{"formula": "Rh5ZnGa6", "sg": "Immm", "xc": "DFT-r2SCAN", "mean Bader basin volume (Rh) [Å³]": 16.8, "mean Bader basin volume (Zn) [Å³]": 11.8, "mean Bader basin volume (Ga) [Å³]": 11.8}
{"formula": "C4H5N3", "sg": "C2/c", "xc": "r2SCAN+rVV10", "volume [Å³ per atom]": 9, "measured": "volume 9.58 Å³/atom (298 K, diffraction)"}